| Compound | Symmetry | experimental value | Theory | Remark | Computed band gap [eV] |
|---|---|---|---|---|---|
| orthorhombic IrSrO$_{3}$ | Cmcm, No. 63 | IrSrO3 (Pnma): band gap 0 eV (a metal, no gap) | r²SCAN | - | 0.0 |
| skippenite (Bi2TeSe2) | R-3m | Bi2TeSe2 (alloy, R-3m): band gap 0.25 eV (ARPES at 10-80 K) | HSE06+D3 | - | 1.0 |
| trigonal GST225 | - | optical gap 0.5 eV (hexagonal) | HSE06 | - | 0.5 |
| tetragonal In$_{2}$CuLiSe$_{4}$ | I-4, No. 82 | In2CuLiSe4 (alloy, I-42d): band gap 1.5 eV | HSE06+D3 | - | 1.7 |
| MgGa(HPO4)(PO4)·2H2O | P21 | - | HSE06 | - | 6.6 |
| orthorhombic PdCdO$_{2}$ | Pmna, No. 53 | - | r²SCAN | - | 1.2 |
| hexagonal Sm$_{3}$La | P6$_{3}$/mmc, No. 194 | - | r²SCAN | 4f levels left out | 0.0 |
| monoclinic SiTeS | P2$_{1}$/c, No. 14 | - | HSE06 | - | 2.7 |
| Y3Zn11 | Immm | - | r²SCAN | - | 0.0 |
| cubic AgPt$_{4}$Tb | F-43m, No. 216 | - | r²SCAN | 4f levels left out | 0.0 |
| K$_{4}$ZnAs$_{2}$ | R-3m | - | HSE06 | - | 1.4 |
| Cd(OH)F | Pmn21 | - | HSE06+D3 | - | 3.8 |